Simulation summary

We ran r²SCAN on Hf3Pd2CuAl3 (P-62m) and found that its magnetic moment is 0.00 μB per atom. We ran r²SCAN on K2NaPrAs2 (P-4m2) (remark: 4f moments left out) and found that its magnetic moment is 0.00 μB per atom. We ran r2SCAN+U+rVV10 on manganese sesquioxide (C2/c) and found that its magnetic moment is 0.00 μB per atom. We ran r2SCAN+U on Li2TiVO4 (P2/m) and found that its magnetic moment is 0.00 μB per atom. When BiMnVO5 (P-1) is calculated with r2SCAN+U, the magnetic moment is 0.00 μB per atom. We ran r2SCAN+rVV10 on W2Be10C7 (R-3m) and found that its magnetic moment is 0.00 μB per atom. When 4H-barium ruthenate (P63/mmc) is calculated with r²SCAN, the magnetic moment is 0.00 μB per atom. Measurements on BaRuO3 (3C cubic perovskite, Pm-3m) find a saturation moment per atom of 0.16 μB. When KNi2As4 (I4/mmm) is calculated with PBE, the magnetic moment is 0.00 μB per atom. When CsPdF3 (I4/mcm) is calculated with r²SCAN, the magnetic moment is 0.00 μB per atom. When ordered Ba0.5Sr0.5Mn2N2 (P4/mmm) is calculated with r²SCAN, the magnetic moment is 0.00 μB per atom. When Rb3MnO3 (P-1) is calculated with r²SCAN, the magnetic moment is 0.00 μB per atom. When SrBiO3 (I4/m) is calculated with r2SCAN+rVV10, the magnetic moment is 0.00 μB per atom.